DFT results

[GGA-PBEsol] Zn2CdSe3 (Cmc21): cell volume per atom = 24.1 A^3/atom
[CHGNet 0.3.0 (machine-learned potential)] B-Ta2O5, (100) biaxial strain, ε = +1%: cell volume per atom = 12.6 A^3/atom [expt.: unstrained Ta2O5 (Pmmm): volume = 12.73 Å³/atom (diffraction)]
[SCAN+rVV10] Hf4O (Pm-3m): cell volume per atom = 17.5 A^3/atom
[r²SCAN] Al6N2P3As (P3m1), at 4 GPa: cell volume per atom = 16.6 A^3/atom
[DFT-LDA] Ni3Ag2In (C2), at 5 GPa: cell volume per atom = 13.3 A^3/atom
[GGA-PBEsol] monoclinic Fe2 Ge2 Mn2 N1 (No. 12): cell volume per atom = 10.9 A^3/atom
[DFT-LDA] cubic Mo1 Nb1 (No. 221): cell volume per atom = 16.1 A^3/atom
[GGA-PBEsol] monoclinic Br4 I2 Rb2 Ti1 (No. 12): cell volume per atom = 34.3 A^3/atom
[GGA-PBEsol] hexagonal O1 Zn1 (No. 186): cell volume per atom = 11.8 A^3/atom
[BEEF-vdW] BS (P63/mmc): cell volume per atom = 10.9 A^3/atom
[r²SCAN] scheelite-type LuVO4: cell volume per atom = 11.4 A^3/atom [expt.: LuVO4 (I41/amd): volume = 12.80 Å³/atom (298 K, diffraction)]
[GGA-PBEsol] monoclinic La8 O1 Pd2 S3 Se2 (No. 12), P = 4.5 GPa: cell volume per atom = 23.6 A^3/atom
[DFT-LDA] Sc2PBi (P63/mmc): cell volume per atom = 21.1 A^3/atom
[r²SCAN] tetragonal As1 La2 N1 (No. 123): cell volume per atom = 24.7 A^3/atom
[HSE06+D3(BJ)] triclinic C26H18Se2 (No. 2), P = 1 GPa: cell volume per atom = 9.7 A^3/atom [expt.: C26H18Se2 (P-1) at ambient pressure: volume = 11.06 Å³/atom (292 K, diffraction)]
[vdW-DF] trigonal Mg2 Pb1 S3 (No. 156): cell volume per atom = 28.1 A^3/atom
[GGA-PBEsol] monoclinic Cl2 Hg1 Pb2 Te2 (No. 12): cell volume per atom = 30.4 A^3/atom
[GGA-PBEsol] cubic Au1 Y2 Zn1 (No. 225): cell volume per atom = 22.1 A^3/atom
[PET-MAD-S 1.6 (machine-learned potential)] monoclinic Cd2 O6 W1 Zn1 (No. 14): cell volume per atom = 11.4 A^3/atom
[MACE-MPA-0 (machine-learned potential)] orthorhombic Ag1 Al2 Cu2 Ir3 (No. 47): cell volume per atom = 13.8 A^3/atom
[HSE12s] orthorhombic ordered Sr0.5Ca1.5IrAgN (No. 69): cell volume per atom = 20.3 A^3/atom
[rev-vdW-DF2] trigonal Hf1 Pt3 S4 Se4 (No. 156), P = 1 GPa: cell volume per atom = 20.2 A^3/atom
[optB88-vdW] hexagonal C1 Mn2 (No. 194): cell volume per atom = 8.9 A^3/atom
[rev-vdW-DF2] monoclinic Hf2 S2 Se4 V1 (No. 8), (001) biaxial strain, ε = +2%: cell volume per atom = 22.7 A^3/atom